Calculations on hexagonal La3AgSiS7 (space group P63) (-0.5% biaxial strain in the (0001) plane) with SevenNet-l3i5 (machine-learned potential) yield a volume of 23.0 A^3/atom. Experimentally, unstrained La3AgSiS7 (P63) has a volume of 22.67 Å³/atom (293 K, diffraction).
Calculations on rhombohedral CsAuF2 (space group R-3m) with PBE yield a volume of 21.0 A^3/atom.
With PBE, we obtain for monoclinic ordered In0.5Ga0.5N (space group Cm) a volume of 13.8 A^3/atom.
Calculations on hexagonal Mg2NiCu (space group P63mc) with PBE yield a volume of 15.7 A^3/atom.
Calculations on tetragonal CaB12Si (space group P4/mmm) with SevenNet-l3i5 (machine-learned potential) yield a volume of 10.1 A^3/atom.
Calculations on Hg2Zn2S3Se (space group P3m1) with LDA yield a volume of 22.3 A^3/atom.
Calculations on WMoS2Se2 (space group P-6m2) (+2.4% biaxial strain in the (0001) plane) with optB86b-vdW yield a volume of 19.9 A^3/atom.
With PBE, we obtain for Cd2SSe (space group P3m1) (-4.5% biaxial strain in the (0001) plane) a volume of 26.7 A^3/atom.